Simulation summary

r²SCAN gives a (001)-oriented surface of B20 NiSi (9.0 Å film) a N(E) within ~0.2 eV of EF of 0.277 states/eV per atom.
GGA-PBEsol predicts that Rb substituting for Cs in tetragonal CsO2 [I4/mmm] (1 in 8) (remark: doubtful) has a N(E) within ~0.4 eV of EF of 1.273 states/eV per atom.
r²SCAN+rVV10 gives tolbachite (CuCl2) a max. atomic spin moment ms of 0.551 Bohr magnetons. Experiment gives CuCl2 (C2/m) an ordered moment of 0.5 μB (for Cu, at 2 K, by neutron diffraction, on a powder).
r²SCAN gives a neutral native fluorine interstitial in KAlF4 [P4/mbm] (24-atom cell) a total spin moment ms of the cell of 1 Bohr magnetons and a max. atomic spin moment ms of 0.605 Bohr magnetons.